Calculated properties

Task: estimate the r²SCAN result for FeLa2O4 in Fmmm (remark: not the ground state).
Answer: D(E) averaged from about 0.4 eV below to about 0.4 eV above EF 0.209 states/eV per atom and maximum local spin moment 3.489 μB

Q: What does PET-OMat-S (machine-learned potential) give for ordered Ga0.5Al0.5Ni in Fm-3m?
A: The formation energy per atom is -0.51 eV atom⁻¹.

In experiments on NiO (R-3m), the highest zone-centre phonon is 398.6 cm⁻¹ (295 K, infrared reflectivity).
Task: estimate the GGA-PBE result for NiO in P42/mmc (remark: without LO-TO splitting).
Answer: highest optical phonon frequency at Γ 643 1/cm

Task: estimate the HSE06@PBE result for an isolated sheet of WTe2 (in-plane εxx = εyy = -0.75%) (remark: doubtful: the step to a band edge, which was taken from another method's bands, may not hold here).
Answer: ionization potential 4.81 eV